DFT results

* PbPt2Sc (space group Cmcm): PBEsol volume 19.1 A^3/atom
* NbAlSr2O6 (space group P4/mmm), P4/mmm configuration, 33% heteroatomic pairs: MACE-MPA-0 (machine-learned potential) volume 12.5 A^3/atom
* SbGaS2Se (space group Cm): HSE06 volume 30.4 A^3/atom
* Co2Ir (space group Fd-3m): MACE-MPA-0 (machine-learned potential) volume 12.2 A^3/atom
* SrN6 (space group P21/m): PBEsol+D3 volume 14.0 A^3/atom
* Pd7Pt5 (space group Cm): PBEsol volume 14.7 A^3/atom
* Na2Li2HfS2O2 (space group C2/m): HSE06 volume 14.8 A^3/atom
* WMoB4 (space group R3m): r2SCAN volume 9.1 A^3/atom
* MoCrO6 (space group P4/mmm), at a pressure of 7.5 GPa: r2SCAN volume 12.3 A^3/atom
* Au2Ti (space group I4/mmm): MACE-MPA-0 (machine-learned potential) volume 17.2 A^3/atom [observed: volume = 16.74 Å³/atom (diffraction)]
* Sr2CN2F2 (space group P-3m1): PET-MAD-S 1.6 (machine-learned potential) volume 16.9 A^3/atom
* Nb2FeS6 (space group Cm), Cm configuration, 67% heteroatomic pairs: rVV10 volume 18.8 A^3/atom
* Ga2Al3N5 (space group C2/m): SevenNet-l3i5 (machine-learned potential) volume 8.9 A^3/atom
* HfSrTeO6 (space group P312): MACE-MPA-0 (machine-learned potential) volume 15.3 A^3/atom
* HfMo3W2N6 (space group P3m1): r2SCAN volume 10.3 A^3/atom
* BiLaO4 (space group C2/c), under uniaxial strain of -0.5% in the [010] direction: HSE06 volume 14.7 A^3/atom
* Pb4BaS5 (space group Immm): HSE06 volume 27.8 A^3/atom
* Bi3Se3O2 (space group I4/mmm), at a pressure of 6 GPa: SevenNet-0+D3(BJ) (machine-learned potential) volume 20.2 A^3/atom
* Al3Ga4N2As5 (space group R3m): PBEsol volume 19.1 A^3/atom
* PdCo2GeSi2 (space group P4/mmm), at a pressure of 6 GPa: PBEsol volume 11.8 A^3/atom
* Sc2FeAl4Si2 (space group I4/mmm): HSEsol volume 16.1 A^3/atom
* hexagonal ZnTe (space group P63mc), -1.5% biaxial strain parallel to (11-20): Stillinger-Weber (force field) volume 27.9 A^3/atom [observed: unstrained ZnTe (P63mc): volume = 27.59 Å³/atom (diffraction)]
* Ag2BaSiSe2Te2 (space group Fmm2), under uniaxial strain of +3% in the [001] direction: SOGGA volume 27.8 A^3/atom
* Ag2CO3 (space group P21/m), -1.5% uniaxial strain along [100]: r2SCAN volume 12.4 A^3/atom [observed: unstrained Ag2CO3 (P21/m): volume = 12.57 Å³/atom (diffraction)]